{"formula": "Na3POS3", "sg": "Cmc21", "xc": "r2SCAN", "mean atomic volume [Å3/atom]": 20.2, "experiment": "volume 20.36 Å³/atom (diffraction)"}
{"formula": "Ag2BeSiTe4", "sg": "I-42m, No. 121", "xc": "HSE06+D3", "mean atomic volume [Å3/atom]": 26.7}
{"formula": "Bi11MnF36", "sg": "C2", "xc": "r2SCAN0", "mean atomic volume [Å3/atom]": 12.8}
{"formula": "BiMg2VO6", "sg": "Cmcm", "xc": "r2SCANh", "mean atomic volume [Å3/atom]": 13.2}
{"formula": "As14Te13S8", "sg": "R-3, No. 148", "xc": "r2SCAN+rVV10", "mean atomic volume [Å3/atom]": 26.0}
{"formula": "AgBSe2", "sg": "Cc", "xc": "r2SCAN+rVV10", "mean atomic volume [Å3/atom]": 18.7}
{"formula": "La3AgGeS7", "sg": "P63, No. 173", "xc": "HSE06", "mean atomic volume [Å3/atom]": 23.2}
{"formula": "La2GeS5", "sg": "P21/c, No. 14", "xc": "r2SCAN", "mean atomic volume [Å3/atom]": 24.0, "experiment": "volume 23.47 Å³/atom (diffraction)"}